HfZr2TiNbN5 in Imm2 | MACE-MPA-0 (machine-learned potential) | shear modulus (Hill average) 111.7 GPa | Young's modulus (Hill average) 294.1 GPa | highest zone-centre vibration of the computed cell 519.6 cm⁻¹ | energy of mixing from HfTi3NbN5 and HfZr3NbN5 in the Imm2 structure 14.92 meV/atom | Poisson's ratio (Hill average) 0.317 | longitudinal speed of sound in a polycrystal 7.078 km/s
InGaO3 in R-3, (0001) surface, 19.1 Å film | PBE | ionization potential 6.12 eV
Ti2CN in R-3m, Se substituting for N, 25% Se | optB88-vdW | density of states within about 0.4 eV of the Fermi level 0.379 states/eV per atom
LiBSiO4 in I-4, Ni_B defect, on 1 of 5 sublattice sites | PBE0 (remark: doubtful) | computed widest gap near the Fermi level 4.387 eV
rock-salt ZrN in Fm-3m, (001) surface, 20.5 Å film | optB86b-vdW | work function 2.54 eV [lab value: ZrN (Fm-3m): work function 3.9 eV]
Cs2O (11-20) surface in R-3m, 10.7 Å thick film | PBE+D3(BJ) | electron affinity 1.56 eV [lab value: Cs2O (R-3m): electron affinity 0.6 eV (n-type)]
Sn6C5Ge in P3m1, N_C defect (site 5 of 5), on 1 of 15 sublattice sites | rVV10 | density of states within about 0.4 eV of the Fermi level 0.266 states/eV per atom
V3Bi2 in R-3m | PBEsol | volume 18.5 Å³ per atom
ThAg2 (11-20) surface in P6/mmm, 12.0 Å thick film | LDA | work function 4.05 eV
Ir3RuRh6Ni2Al12 in Fmm2 | SevenNet-l3i5 (machine-learned potential) | bulk modulus 196 GPa
L10 FeNi in P4/mmm | WC | density of states within about 0.4 eV of the Fermi level 0.810 states/eV per atom | spin polarisation near the Fermi level -21.77 % | largest spin moment on one atom 2.519 μB [lab value: FeNi (alloy, Fm-3m): ordered moment 2.6 μB (for Fe, neutron diffuse scattering)]
SnGe3 in P3m1, neutral H interstitial, 36-atom cell | r2SCAN | largest shift of a host atom 0.450 Å
PtNiGeSi in Pmn21 | PBEsol | lattice constant a 3.496 Å | lattice constant b 5.514 Å | lattice constant c 5.843 Å | density 10.45 g/cm³ | mean distance to the nearest neighbour 2.397 Å | shortest distance between two atoms 2.368 Å
ordered WSe1.75Te0.25 in Pm | rSCAN | computed widest gap near the Fermi level 0.909 eV | computed gap between filled and empty levels 0.909 eV
ordered NbAs0.25P0.75 in Pmm2, Zr_Nb defect (site 3 of 4), 25% Zr doping, -2% biaxial strain in the (001) plane ({001} in the parent tetragonal cell) | LDA+SOC | density of states within about 0.4 eV of the Fermi level 0.523 states/eV per atom
CsPbBr3 (100) surface in I4/mcm, 8.3 Å thick film | PBE | surface energy 0.09 J/m²